formula, space group, system, functional, remark, net magnetization [μ_B/atom], experiment
Ga₅CrY, P4/mmm, ferromagnetic (110) planes stacked antiferromagnetically, DFT-PBEsol, -, 0.00, -
SmAgS₂, R3̄m, -, SCAN+rVV10, -, 1.25, -
Mn2CoGe, P4/mmm, -3% biaxial strain in the (001) plane, HSE12, doubtful: it relaxed to a cell whose proportions differ from the given one's by over 8%, 2.59, "unstrained Mn2CoGe (F-43m): saturation moment per atom 0.7475 μB (polycrystal, 5 K, SQUID)"
TiTaFeCo, F-43m, -3% biaxial strain in the (001) plane, DFT (LDA), -, 0.10, -
Ni₅Ir, C2/m, -, DFT-PBEsol, doubtful, 0.62, -
Mn₂ScB₆, Immm, -, BLYP, -, 0.14, -
MnHfSe₄, C2/m, -, rVV10, -, 0.51, -
calcite-type FeBO₃, -, -2% uniaxial strain parallel to [0001], DFT-PBEsol, -, 0.00, -
Mn2Pt3Al, P4mm, -, WC, -, 1.20, -
MnB4, Pnnm, -, AM05, -, 0.10, -
BeMnSe₂, I4̄2d, -, DFT-HSE06, not the ground state, 1.25, -
Co7Pd, P-6m2, -, DFT-r2SCAN, -, 1.63, -